First-principles data

1. Cr4AgZnS8 (F-43m, #216), Cr-site vanadium, V doping level: 25%: PBEsol lattice constant a 9.945 Å, mean distance from the doped site to its 6 nearest neighbours 2.375 Å, change in volume per atom 0.505 %
2. Sb4S3Te3 (Cm, #8): rev-vdW-DF2 lattice constant a 7.129 Å, lattice constant b 4.112 Å, lattice constant c 19.43 Å, density 5.677 g/cm³, mean distance to the nearest neighbour 2.855 Å, mean distance from S to its 3 nearest neighbours 2.724 Å
3. Hf4S5Te3 (Pm): rVV10 lattice constant a 6.541 Å, lattice constant b 3.793 Å, lattice constant c 12.76 Å
4. Cu2CdSiS4 (Pmn21), Hg substituting for Cd, 1 in 4: r2SCAN lattice constant a 7.609 Å, lattice constant b 6.443 Å, lattice constant c 6.247 Å, mean distance from the doped site to its 4 nearest neighbours 2.572 Å, change in volume per atom 0.156 %
5. antiperovskite Sr3SnO, Sr-site Y (Y_{Sr}), 1 out of 21: r2SCAN lattice constant a 5.127 Å, mean distance from the doped site to its 2 nearest neighbours 2.302 Å, change in volume per atom -1.121 %
6. VGa2Al8 (P-1, #2): r2SCAN lattice constant a 3.817 Å, lattice constant b 6.516 Å, lattice constant c 7.347 Å
7. RbPO2H2 (Pnma, #62), Rb-site Cs (Cs_{Rb}), Cs doping level: 25%: HSE06 lattice constant a 8.314 Å, lattice constant b 6.474 Å, lattice constant c 7.870 Å, mean distance from the doped site to its 13 nearest neighbours 3.324 Å, change in volume per atom 4.111 %
8. LaNi6Si4 (P-6m2), In substituting for Si (9-fold site), 1 in 12: r2SCAN lattice constant a 6.663 Å, lattice constant c 3.815 Å, mean distance from the doped site to its 9 nearest neighbours 2.553 Å, change in volume per atom 2.659 %
9. In2Ga3N5 (Imm2), Cd substituting for Ga (site 2 of 2), 1 in 9: r2SCAN lattice constant a 3.343 Å, lattice constant b 16.81 Å, lattice constant c 4.712 Å, mean distance from the doped site to its 4 nearest neighbours 2.199 Å, change in volume per atom 2.475 %
10. CdHgSSe (P3m1), Al substituting for Hg (next to 1 S and 3 Se), 25% Al: r2SCAN lattice constant a 4.266 Å, lattice constant c 13.73 Å, mean distance from the doped site to its 4 nearest neighbours 2.481 Å, change in volume per atom -1.397 %
11. tetragonal SrTiO3 (I4/mcm), Pb substituting for Sr, 1 in 8: r2SCAN lattice constant a 5.524 Å, lattice constant c 7.834 Å, mean distance from the doped site to its 12 nearest neighbours 2.787 Å, change in volume per atom 0.295 %
12. ErV2Ga4 (I4/mmm, #139): PBEsol lattice constant a 6.541 Å, lattice constant c 5.139 Å, density 8.278 g/cm³, mean distance to the nearest neighbour 2.612 Å, shortest distance between two atoms 2.569 Å; vs lab value: a = 6.585, c = 5.237 Å (diffraction)